Calculated properties

With PET-OMAD-S (machine-learned potential), we obtain for HfSiC2 (P63mc) a Hill shear modulus of 56.20 GPa, a Young's modulus E in the Hill approximation of 151.4 GPa, a stiffness matrix element C11 of 270.9 GPa, a stiffness matrix element C12 of 107.4 GPa, a stiffness matrix element C13 of 103.0 GPa and a stiffness matrix element C33 of 320.1 GPa. Calculations on CsCl-type PdMg (Pm-3m) with MS2 yield a volume of 15.7 Å3/atom. Experimentally, it has a volume of 15.78 Å³/atom (diffraction). With GW (G₀W₀@PBE), we obtain for MgSiN2 (R3m) a computed energy gap of 3.13 eV. Experimentally, MgSiN2 (Pna21) has a band gap of 5.6 eV (X-ray emission and absorption). Calculations on SiGe (P-6m2, #187) (-0.5% (10-10) biaxial strain) with PBEsol yield a frequency of the lowest Γ-point optical mode (negative values denote imaginary frequencies) of 63.32 1/cm. Calculations on InAl2As3 (P3m1) (+0.8% uniaxial strain along [0001]) with PBEsol yield a frequency of the lowest Γ-point optical mode (negative values denote imaginary frequencies) of 47.09 1/cm. With r²SCAN, we obtain for Mg4ZnSe5 (C2/m) a computed lowest direct bandgap of 1.790 eV. Calculations on Ca2BiTaO6 (Pmm2, #25) with r²SCAN+rVV10 yield a CBM effective mass of 2.09 m0. With PBEsol, we obtain for Cu2GaAlO4 (P-3m1, #164) (remark: without LO-TO splitting) a highest Γ-point phonon frequency of 774 1/cm. With PBEsol+D3, we obtain for trigonal selenium (-0.8% (0001) biaxial strain) a total energy per atom referenced to zero strain of 0.509 meV per atom and an avg. in-plane stress (+ = tension) of -0.465 GPa. Calculations on a 2D sheet of WMoS4 (both in-plane lattice constants changed by -1%) with MACE-MPA-0+D3(BJ) (machine-learned potential) (remark: without LO-TO splitting) yield a highest Γ-point phonon frequency of 459 1/cm. With GFN1-xTB (tight binding), we obtain for Mo4S5Se3 (P3m1, #156) (remark: doubtful: it relaxed to a cell whose proportions differ from the given one's by over 8%) a volume of 18.7 Å3/atom. Calculations on Cu2S (Pn-3m) with PBE yield a volume of 20.1 Å3/atom. When Cu2S (P43212) is measured, the volume is 15.02 Å³/atom (diffraction). With PBEsol, we obtain for WMn (P4/mmm, #123) an electronic density of states near the Fermi level (within about 0.4 eV) of 1.210 states/eV per atom and a largest local magnetic moment (spin contribution) of 0.724 Bohr magnetons. Calculations on HfW2VN2 (P4mm) (at 2 GPa) with PET-OMat-S (machine-learned potential) yield a volume of 12.2 Å3/atom. With PBEsol, we obtain for TaNbO5 (P2/m) a volume of 17.2 Å3/atom. With MACE-MPA-0 (machine-learned potential), we obtain for TiVO4 (P-42_1m, #113) a stiffness matrix element C44 of 86.89 GPa.